Task: estimate the DFT (PBEsol) result for tetragonal Y4Zn4AlPb (P4/m).
Answer: density of states within about 0.2 eV of the Fermi energy 0.673 states/eV per atom

Task: estimate the HSE06 hybrid DFT result for rhombohedral Ga2Al2B3As7 (R3m).
Answer: calculated band-gap energy 0.93 eV

Q: What does DFT-LDA give for hexagonal Cs2NaP (P6_3/mmc) (remark: doubtful: it relaxed to a cell whose proportions differ from the given one's by over 8%)?
A: The orientationally averaged effective hole mass (harmonic average) is 2.123 m_e, the G_Hill is 9.37 GPa, the modulus of elasticity (Hill average) is 23.70 GPa, the elastic constant C11 is 34.64 GPa and the elastic constant C12 is 14.18 GPa.

Task: estimate the r2SCAN+D3(BJ) result for HfVPt2Se8 (P2/m) (spins alternating (100) planes).
Answer: mean atomic volume 22.1 Å³ per atom

Q: What does r2SCAN meta-GGA give for monoclinic SnGe3Se3Te (Pm) (-1.2% biaxial strain in the (001) plane)?
A: The CBM effective mass is 0.23 m_e.

Q: What does HSE06 hybrid DFT give for monoclinic Zr4AsSe5 (C2/m) (+2.4% biaxial strain in the (001) plane)?
A: The density of states within about 0.2 eV of the Fermi energy is 0.326 states/eV per atom, the strain energy is 12.67 meV atom⁻¹ and the mean biaxial stress (tension positive) is 3.450 GPa.

Task: estimate the DFT (PBEsol) result for trigonal Pd2AsTe3 (P-3m1) (remark: without LO-TO splitting).
Answer: maximum zone-center phonon frequency (no LO-TO splitting) 201 cm-1

Task: estimate the HSE06 hybrid DFT result for tetragonal AgSc2CSn (P4/mmm) (on the lattice of MgSc2CSn).
Answer: density of states within about 0.2 eV of the Fermi energy 0.268 states/eV per atom

Task: estimate the HSE06 hybrid DFT result for triclinic sodium dimolybdate (P-1) (remark: doubtful).
Answer: orientationally averaged effective hole mass (harmonic average) 3.985 m_e

Task: estimate the HSE06 hybrid DFT result for cubic LiNbIrTl (F-43m).
Answer: calculated minimum direct energy gap 1.576 eV and orientationally averaged effective hole mass (harmonic average) 0.305 m_e

Task: estimate the SG4 result for tetragonal PdSi3P4 (I-42m).
Answer: calculated minimum direct energy gap 0.620 eV

Q: What does HSE06+D3(BJ) give for trigonal FeMgSe (P-3m1)?
A: The calculated band-gap energy is 0.00 eV.

Q: What does DFT (PBEsol) give for monoclinic Li2CdSiS2Se2 (Pm)?
A: The calculated band-gap energy is 1.90 eV.

Task: estimate the DFT (PBEsol) result for CdInGaGeN4 (I-4) (-2% uniaxial strain along [100]).
Answer: mean atomic volume 13.1 Å³ per atom

Q: What does HSE06+D3(BJ) give for SnF2O3S2 (P3121)?
A: The calculated minimum direct energy gap is 1.322 eV.

Task: estimate the DFT (PBEsol) result for orthorhombic V5Ge (Cmmm).
Answer: mean atomic volume 13.1 Å³ per atom

Task: estimate the LC-ωPBE result for monoclinic CdPb2SnS4 (C2/m) (remark: doubtful: the step to a band edge, which was taken from another method's bands, may not hold here).
Answer: calculated band-gap energy 4.56 eV

Task: estimate the HSE06 hybrid DFT result for orthorhombic CaFeOS (Cmc2_1).
Answer: largest on-site spin moment 3.535 μB

Task: estimate the HSE06 hybrid DFT result for orthorhombic Ba4CuPdSi6 (Fmm2).
Answer: calculated band-gap energy 0.00 eV

Task: estimate the DFT (PBEsol) result for hexagonal ZrVSi (P-62m).
Answer: mean atomic volume 16.0 Å³ per atom
As measured, ZrVSi (P4/nmm) has a volume of 16.41 Å³/atom (diffraction).

Task: estimate the r2SCAN meta-GGA result for tetragonal Ba2OsP2 (I4/mmm) (at 1 GPa).
Answer: magnetization M 0.06 μB/atom

Task: estimate the HSE06 hybrid DFT result for Ti3V2N4 (C2/m) (at 16 GPa).
Answer: density of states within about 0.2 eV of the Fermi energy 0.151 states/eV per atom

Task: estimate the HSE06+D3 result for monoclinic C6H4Se4 (P2_1/c).
Answer: calculated band-gap energy 2.02 eV

Q: What does DFT (PBEsol) give for a sheet of SnSe?
A: The EA is 3.51 eV.

Task: estimate the MACE-MPA-0 (machine-learned potential) result for orthorhombic Ti6Nb3FeRu2 (Cmmm).
Answer: mean atomic volume 15.8 Å³ per atom

Task: estimate the HSE06+D3(BJ) result for monoclinic C22H14N2O2S (C2/c) (+1.6% biaxial strain in the (100) plane, other dimensions held) (remark: doubtful).
Answer: CBM effective mass 3.87 m_e

Q: What does OFR2 give for tetragonal V4Zn4Co (I4/mmm)?
A: The density of states within about 0.2 eV of the Fermi energy is 0.677 states/eV per atom.

Task: estimate the PET-OMat-S (machine-learned potential) result for Pt5Al (Cmmm).
Answer: mean atomic volume 15.2 Å³ per atom

Task: estimate the rigid-ion Morse (force field) result for anatase titanium dioxide.
Answer: mean atomic volume 11.4 Å³ per atom
Experiment gives it a volume of 11.36 Å³/atom (diffraction).

Task: estimate the DFT (PBEsol) result for double perovskite tricalcium tungstate (+2.4% uniaxial strain along [100]).
Answer: mean atomic volume 12.9 Å³ per atom
As measured, unstrained Ca3WO6 (P21/c) has a volume of 12.91 Å³/atom (diffraction).

Q: What does HSEsol give for BiZnPTe (R-3m)?
A: The calculated band-gap energy is 0.84 eV.

Task: estimate the DFT-LDA result for C4H3Cl2NS (P21/c) (at 1.5 GPa).
Answer: CBM effective mass 1.47 m_e